{"formula": "PbRhPAs", "sg": "P3m1, No. 156", "xc": "DFT-PBEsol", "density of states within about 0.2 eV of the Fermi energy [states/eV per atom]": 0.467, "mean magnitude of the group velocity on the Fermi surface [10⁵ m/s]": 6.291}
{"formula": "Ti2CN", "sg": "P4/mmm", "case": "+1.6% uniaxial strain along [100]", "xc": "DFT-PBEsol", "density of states within about 0.2 eV of the Fermi energy [states/eV per atom]": 0.312, "mean magnitude of the group velocity on the Fermi surface [10⁵ m/s]": 6.050, "strain energy Es [meV atom⁻¹]": 3.662, "uniaxial normal stress (compression negative) [GPa]": 7.735}
{"formula": "Hg2ZnS2Se", "sg": "Cm, No. 8", "xc": "PET-MAD-S 1.6 (machine-learned potential)", "remark": "without LO-TO splitting", "ω_max(Γ) [cm^-1]": 298}
{"formula": "Ca3Zr2S4Te3", "sg": "I4mm, No. 107", "xc": "DFT-PBE", "enthalpy of formation [eV per atom]": -1.3}
{"formula": "MgTiO3 (magnesium titanate)", "sg": "P4mm, No. 99", "case": "at 5 GPa", "xc": "DFT-r2SCAN", "ΔV/V0 [%]": -5.991}
{"formula": "Ga5AlP6", "sg": "Pm, No. 6", "xc": "DFT-PBE", "direction-averaged hole mass mh (harmonic mean) [m₀]": 0.222}
{"formula": "RbLiNb2O6", "sg": "R3, No. 146", "xc": "DFT-PBE", "enthalpy of formation [eV per atom]": -2.6}
{"formula": "β-tin nitride", "xc": "DFT-PBEsol", "V/N [Å^3/atom]": 17}
{"formula": "MgZnO2", "sg": "P-4m2, No. 115", "case": "+1% biaxial strain in the (001) plane", "xc": "PET-MAD-S 1.6 (machine-learned potential)", "remark": "without LO-TO splitting", "ω_max(Γ) [cm^-1]": 544}
{"formula": "ScGaZnO4", "sg": "R3m, No. 160", "case": "on the lattice of InGaZnO4", "xc": "DFT-r2SCAN", "direction-averaged hole mass mh (harmonic mean) [m₀]": 1.366}
{"formula": "CoNi3B2", "sg": "Fmm2, No. 42", "xc": "PET-OMat-S (machine-learned potential)", "enthalpy of formation [eV per atom]": -0.3}
{"formula": "γ-iron orthosilicate", "case": "+1.5% biaxial strain in the (001) plane", "xc": "DFT-PBE", "density [g cm⁻³]": 4.740, "mean NN distance [angstrom]": 1.794, "shortest bond length from Si to its first coordination sphere [angstrom]": 1.668, "maximum distance from Si to its first-shell neighbors [angstrom]": 1.668, "ε⊥ (normal to the (001) plane) [%]": -1.382, "experimental value": "unstrained Fe2SiO4 (spinel, Fd-3m): density 4.848 g/cm³ (from X-ray cell)"}
{"formula": "LaAu3SiAl", "sg": "P2/m, No. 10", "case": "-4.5% uniaxial strain along [100], other dimensions held", "xc": "DFT-PBE", "mean NN distance [angstrom]": 2.731, "shortest bond length from La to its first coordination sphere [angstrom]": 3.125, "maximum distance from La to its first-shell neighbors [angstrom]": 3.608}
{"formula": "BaTaS3", "sg": "P63/mmc, No. 194", "xc": "DFT-PBEsol", "lattice constant a [angstrom]": 6.780, "c-axis length [angstrom]": 5.637, "density [g cm⁻³]": 6.133, "mean NN distance [angstrom]": 2.654, "experimental value": "a = 6.826, c = 5.776 Å (2H-BaNiO3 type), density 5.8 g/cm³ (hexagonal, BaVS3 type)"}
{"formula": "Na3Li2F5", "sg": "R-3m, No. 166", "case": "+1.5% uniaxial strain along [0001]", "xc": "DFT-PBEsol", "V/N [Å^3/atom]": 11}
{"formula": "TaVO5", "sg": "I4mm, No. 107", "xc": "DFT-PBE", "computed band gap Eg [eV]": 0.2}
{"formula": "rhombohedral potassium niobate", "case": "started as Cc", "xc": "DFT-PBE", "V/N [Å^3/atom]": 13, "experimental value": "KNbO3 (P4mm): volume 12.98 Å³/atom (diffraction)"}
{"formula": "Sn2GeTe3", "sg": "P-3m1, No. 164", "xc": "DFT-r2SCAN", "remark": "doubtful: it includes the strain energy of another functional's geometry", "enthalpy of formation [eV per atom]": -0.2}
{"formula": "pyrargyrite silver thioantimonite", "xc": "PW91", "electron effective mass [m₀]": 0.44}
{"formula": "calcite-type VBO3", "sg": "R-3c", "case": "spins alternating (0001) planes", "xc": "WC", "computed band gap Eg [eV]": 0.2}
{"formula": "MnFe2Co", "sg": "C2/m, No. 12", "xc": "MEAM (force field)", "V/N [Å^3/atom]": 12}
{"formula": "AlB5As6", "sg": "Pm, No. 6", "xc": "GFN1-xTB (tight binding)", "remark": "doubtful: the gap is so narrow that the bands may be inverted", "electron effective mass [m₀]": 0.32}
{"formula": "gamma-copper(I) iodide", "sg": "F-43m, No. 216", "case": "-1.5% biaxial strain in the (111) plane", "xc": "DFT (LDA)", "direction-averaged hole mass mh (harmonic mean) [m₀]": 0.368, "experimental value": "unstrained CuI (γ, F-43m): hole mass 1.4 m_e"}
{"formula": "Ta3Sn", "sg": "Pm-3n, No. 223", "case": "+1.2% biaxial strain in the (001) plane", "xc": "DFT-PBEsol", "density [g cm⁻³]": 14.87, "mean NN distance [angstrom]": 2.699, "shortest bond length from Ta to its first coordination sphere [angstrom]": 2.604, "maximum distance from Ta to its first-shell neighbors [angstrom]": 3.257, "ε⊥ (normal to the (001) plane) [%]": -1.043}